Compound, Symmetry, Case, Theory, Remark, Result, experimental value
monoclinic Cl2H4NiO2, "C2/m, No. 12", -, rSCAN, -, maximum atom-resolved spin moment 1.638 μB, -
tetragonal La2Mn2O3Se2, "I4/mmm, No. 139", uniaxially strained by -1% along [100], PBEsol, -, maximum atom-resolved spin moment 3.586 μB; strain energy E_s 0.725 meV/atom; σ_uniaxial (tensile > 0) -1.363 GPa, "unstrained La2Mn2O3Se2 (I4/mmm): ordered moment = 4.223 μB (for Mn, 12 K, time-of-flight neutron powder diffraction)"
trigonal MgNi2O3, "P-3m1, No. 164", ε_biax = -1% in the (0001) plane, PBEsol, -, maximum atom-resolved spin moment 1.560 μB; strain energy E_s 1.825 meV/atom; mean in-plane normal stress in the tension-positive convention -3.320 GPa, -
orthorhombic Cr3F10K, "Fdd2, No. 43", -, PBE+U, -, maximum atom-resolved spin moment 2.900 μB, -
monoclinic Cl3Cs2I3Ni2, "Cm, No. 8", moments aligned ferromagnetically, PBE, -, maximum atom-resolved spin moment 1.364 μB, -
orthorhombic F4FeKNa, "Amm2, No. 38", at the lattice parameters of KNaMnF4, r2SCAN, -, maximum atom-resolved spin moment 3.376 μB, -
Sc3Co2Ge3, Cmcm, -, PBE, -, maximum atom-resolved spin moment 0.000 μB, -
cubic F6MnRb2, -, ε_biax = +1.6% in the (111) plane, r2SCAN, -, maximum atom-resolved spin moment 2.789 μB, -
ReLi2Cl6, R-3, -, optB86b-vdW, not the ground state, maximum atom-resolved spin moment 2.331 μB, -
orthorhombic CoKO4V, "Pnma, No. 62", -, PBE+U, -, maximum atom-resolved spin moment 2.680 μB, -
low-temperature 2H-BaMnO3, -, uniaxially strained by -0.5% along [0001], PBE, -, maximum atom-resolved spin moment 2.652 μB, "BaMnO3 (P63cm): ordered moment = 1.31 μB (for Mn, at 1.7 K, by neutron diffraction, on a powder)"
La2TiBiO6, R3, at 2 GPa, PBEsol, -, maximum atom-resolved spin moment 0.100 μB, -
cubic CaFeNbO6Sr, "F-43m, No. 216", -, HSE06, not the ground state, maximum atom-resolved spin moment 4.060 μB, -
monoclinic LiO7P2V, "P2_1, No. 4", -, PBE+U, -, maximum atom-resolved spin moment 1.900 μB, -
tetragonal BaEuHf2O6, "P4/mmm, No. 123", -, PBEsol, -, maximum atom-resolved spin moment 6.660 μB, -
TiMnO3F2, P21/m, -, PBE+U, -, maximum atom-resolved spin moment 3.710 μB, -
trigonal CrLaO6Te, "P-31m, No. 162", -, HSE03, -, maximum atom-resolved spin moment 2.475 μB, -
orthorhombic CuF7MnNa2, "Imma, No. 74", -, PBE+U, -, maximum atom-resolved spin moment 3.860 μB, -
HfVS4, C2/m, spins alternating (001) planes, PBE+D3(BJ), -, maximum atom-resolved spin moment 0.829 μB; relative energy vs. FM start 43.40 meV per V atom, -
tetragonal CsF4KMn, "I4mm, No. 107", at the lattice parameters of RbKMnF4, PBEsol, -, maximum atom-resolved spin moment 4.436 μB, -
Na3LiCr2O6, C2/m, -, PBE+U, -, maximum atom-resolved spin moment 2.150 μB, -
triclinic BiO5SnV, "P-1, No. 2", -, r2SCAN, -, maximum atom-resolved spin moment 0.000 μB, -
Li8FeO5F, P63, -, r2SCAN, -, maximum atom-resolved spin moment 3.960 μB, -
V3Cr12Ni8B6, Fm-3m, -, PBE, -, maximum atom-resolved spin moment 0.010 μB, -